r2SCAN run on Al3Ag2Pr (P6/mmm) finished: r2SCAN electron-phonon resistivity at room temperature in the lowest-resistivity direction = 18.11 μΩ cm, resistivity ratio of the least conductive to the most conductive direction at the r2SCAN level = 1.08, electrical resistivity due to phonon scattering at 77 K, calculated with Ziman's formula and the r2SCAN functional = 3.22 μΩ cm, r2SCAN phonon-limited TCR at room temperature = 0.360 % per K, τ_Drude (300 K, r2SCAN) = 14.1 fs, plasma energy ħω_p (r2SCAN) = 4.32 eV
r2SCAN run on GaSc3C (Pm-3m) finished: crystallographic density Dx = 4.04 g/cc, formation energy with respect to competing phases = -154 meV per atom, cohesive energy per atom = 5.29 eV atom⁻¹, total DOS at the Fermi energy = 0.07 per eV per atom
r2SCAN run on Al4VTiB12 (P6/mmm) finished: heat of formation = -0.3 eV atom⁻¹
r2SCAN run on Ca3In2O4 (P-3m1) finished: calculated min. direct gap = 1.13 eV
r²SCAN+rVV10 run on caesium tetrabromozincate (Pnma) finished: bulk modulus B = 15 GPa
r2SCAN run on W4IrC3 (P-6m2) finished: TD-DFT reflectivity R at λ = 58.4 nm = 37.7 %, TD-DFT reflectivity R at λ = 30.4 nm = 0.65 %, TDDFT absorption depth at 58.4 nm = 4.7 nm, TDDFT absorption depth at 30.4 nm = 15.6 nm
r²SCAN's bands fitted to HSE06's (with spin-orbit coupling) run on ZnInON (Pca21) finished: E_CBM − E_VBM of the bands used (HSE06+SOC) = 1.34 eV
Meep, on r²SCAN with the gap of HSE06 run on PdOsZrHfSb2 (Pmm2) finished: wire-grid polarisation extinction ratio for 365 nm light = 51.3 dB, WGP transmission T (λ = 365 nm) = 59 %
Monte Carlo on r²SCAN's valleys run on AlBe2MgAgTe5 (P1), bands: r2scan, direction: fastest, kelvin: 300, field: 100, length: 50 finished: μe along the field (Monte Carlo) = 120 cm²/(V s)
r2SCAN run on CoTa4Ge (P4/mcc) finished: heat of formation = -0.3 eV atom⁻¹
PBEsol, with the gap widened to HSE06's run on InS (R3m), carriers: electrons finished: electronic dielectric constant with a scissor shift to the HSE06 band gap = 6.2, static dielectric constant with the band gap corrected to the HSE06 value = 8.7
Boltzmann equation in r²SCAN run on hafnon (hafnium(IV) silicate), temperature: 300, grain: 20 finished: average lattice thermal conductivity at room temperature from the Boltzmann transport equation with r2SCAN = 20.26 W/(m·K), minimum over directions of the lattice thermal conductivity κl at room temperature from r2SCAN Boltzmann transport = 19.31 W/(m·K), κph anisotropy ratio (max/min, 300 K, r2SCAN-BTE) = 1.15, mean phonon Γ/ω at room temperature (r2SCAN BTE) = 1.00 %, ratio of coherence conductivity κc to total lattice thermal conductivity κL at room temperature (BTE with the r2SCAN functional) = 1.60 %, mean phonon thermal conductivity κph at room temperature and 20 nm grain size calculated with the r2SCAN functional = 6 W/(m·K) [observed: thermal conductivity 13.3 W/(m K) (polycrystal, 97.6% dense, 303 K, laser flash and hot disk)]
phonons alone in r²SCAN, at 300 K run on Os4TaHfSc2 (P4/mmm) finished: electron MFP at room temperature from r²SCAN = 47.7 nm
r2SCAN run on Fe2Pd (Fd-3m) finished: total magnetic moment per atom = 2.0 Bohr magnetons per atom
isotropic Eliashberg theory in r²SCAN run on SnPt9Ti2 (P4/mmm) finished: r2SCAN superconducting transition temperature from isotropic Eliashberg theory = 0.0 K
r²SCAN with the gap of HSE06, with independent particles run on Ni5Co5TiZr4Sc5As10 (R3m), gap: HSE06, wavelength: 365, period: 100, width: 27, height: 150 finished: film RI at 365 nm = 4.04, Im(ñ) of the film at 365 nm = 2.45